- In4AlPAs4 (Imm2), at 1.5 GPa: DFT-r2SCAN (remark: without LO-TO splitting) highest optical phonon frequency at Γ 360 1/cm
- Cd5ZnSSe5 (R3), -1% biaxial strain in the (0001) plane: DFT-HSE06 (remark: without LO-TO splitting) highest optical phonon frequency at Γ 273 1/cm
- Ag2CdO4 (I41/a): PET-OMat-S+D3(BJ) (machine-learned potential) (remark: without LO-TO splitting) highest optical phonon frequency at Γ 594 1/cm
- monoclinic TiSe₂ (No. 14): DFT-PBEsol (remark: without LO-TO splitting) highest optical phonon frequency at Γ 287 1/cm
- Tl3H2F (Immm), at 1.5 GPa: optB88-vdW (remark: without LO-TO splitting) highest optical phonon frequency at Γ 509 1/cm
- cubic Ca₄Ga₆O₁₃ (No. 217), with the lattice vectors of Ca₄Al₆O₁₃: DFT-r2SCAN (remark: without LO-TO splitting) highest optical phonon frequency at Γ 790 1/cm
- hexagonal CoB (No. 187), with the lattice vectors of RuB: optB88-vdW (remark: without LO-TO splitting) highest optical phonon frequency at Γ 332 1/cm
- trigonal ordered Zn₀.₆₂₅Hg₀.₃₇₅S (No. 156): DFT-PBEsol (remark: without LO-TO splitting) highest optical phonon frequency at Γ 335 1/cm
- tetragonal Mg₂NbIn (No. 123): SOGGA11 (remark: without LO-TO splitting) highest optical phonon frequency at Γ 274 1/cm
- orthorhombic PtSi (No. 62): DFT-HSE06 (remark: without LO-TO splitting) highest optical phonon frequency at Γ 415 1/cm
- monoclinic ordered AlP₀.₂₅As₀.₇₅ (No. 6): PET-OMAD-S (machine-learned potential) (remark: without LO-TO splitting) highest optical phonon frequency at Γ 403 1/cm
- monoclinic LuWO₄ (No. 13), at 10 GPa: DFT-r2SCAN (remark: without LO-TO splitting) highest optical phonon frequency at Γ 877 1/cm
- tetragonal YNiHgGe₂ (No. 119), ε_biax = +2.25% in the (001) plane: HISS (remark: without LO-TO splitting) highest optical phonon frequency at Γ 288 1/cm
- monoclinic Sr₂BaPbS₄ (No. 10): DFT-r2SCAN (remark: without LO-TO splitting) highest optical phonon frequency at Γ 252 1/cm
- monoclinic MoTeS₄ (No. 10), ε_biax = +2% in the (100) plane: r2SCAN+rVV10 (remark: without LO-TO splitting) highest optical phonon frequency at Γ 304 1/cm
- L12 Pt₃Ni: DFT-HSE06 (remark: doubtful; without LO-TO splitting) highest optical phonon frequency at Γ 201 1/cm
- tetragonal CoPdPt₂N (No. 123): HSE12s (remark: doubtful: it relaxed to a cell whose proportions differ from the given one's by over 8%; without LO-TO splitting) highest optical phonon frequency at Γ 608 1/cm
- cubic AgBC₄N₄ (No. 215), -3% strain along the [001] axis, no transverse cell relaxation: DFT-PBEsol (remark: without LO-TO splitting) highest optical phonon frequency at Γ 2285 1/cm
- ScAgPtZn (F-43m): PET-OMat-S (machine-learned potential) (remark: without LO-TO splitting) highest optical phonon frequency at Γ 222 1/cm
- tetragonal Na₂MgSiTe₄ (No. 121): DFT-r2SCAN (remark: without LO-TO splitting) highest optical phonon frequency at Γ 352 1/cm
- monoclinic ordered CdS₀.₇₅Te₀.₂₅ (No. 8), -1% [100] uniaxial strain: DFT-r2SCAN (remark: without LO-TO splitting) highest optical phonon frequency at Γ 279 1/cm
- LaPtNiSi (R3m): DFT-PBEsol (remark: without LO-TO splitting) highest optical phonon frequency at Γ 348 1/cm
- tetragonal Rh₂InSn (No. 123): DFT-HSE06 (remark: without LO-TO splitting) highest optical phonon frequency at Γ 201 1/cm
- tetragonal BaO₂ (No. 139), +0.75% [001] uniaxial strain: DFT-r2SCAN (remark: without LO-TO splitting) highest optical phonon frequency at Γ 903 1/cm; vs lab value: unstrained BaO2 (I4/mmm): highest zone-centre phonon 843 cm⁻¹ (powder, Raman)
- tetragonal BeAu₂SnS₄ (No. 82): DFT-PBEsol (remark: without LO-TO splitting) highest optical phonon frequency at Γ 514 1/cm
- ZnInGaSe4 (I-4): r2SCAN+D4 (remark: without LO-TO splitting) highest optical phonon frequency at Γ 262 1/cm
- tetragonal SiAs (No. 107), with the lattice vectors of GeAs: DFT-PBEsol (remark: without LO-TO splitting) highest optical phonon frequency at Γ 314 1/cm
- orthorhombic CdSnO₃ (No. 63): HISS (remark: without LO-TO splitting) highest optical phonon frequency at Γ 715 1/cm
- Ni3Sn (P63/mmc), +0.8% biaxial strain in the (0001) plane: DFT-PBEsol (remark: without LO-TO splitting) highest optical phonon frequency at Γ 275 1/cm
- ZrNiCuSi2 (I-4m2), +2.4% uniaxial strain along [100], other dimensions held: SevenNet-l3i5 (machine-learned potential) (remark: without LO-TO splitting) highest optical phonon frequency at Γ 480 1/cm
- trigonal CoAuCu (No. 156): DFT-HSE06 (remark: without LO-TO splitting) highest optical phonon frequency at Γ 222 1/cm
- trigonal ordered Sr₀.₅Ca₀.₅AgP (No. 164): PET-MAD-S 1.6 (machine-learned potential) (remark: without LO-TO splitting) highest optical phonon frequency at Γ 246 1/cm